Calculated properties

When cubic Ba2NiReO6 in Fm-3m, no. 225 is calculated with r2SCAN, the net magnetic moment is 0.20 μB/atom. Experimentally, it has a saturation moment per atom of 0.1 μB.
When Zr2Ge2TeO in P4mm (at 10 GPa) is calculated with TPSS, the calculated band gap is 0.00 eV.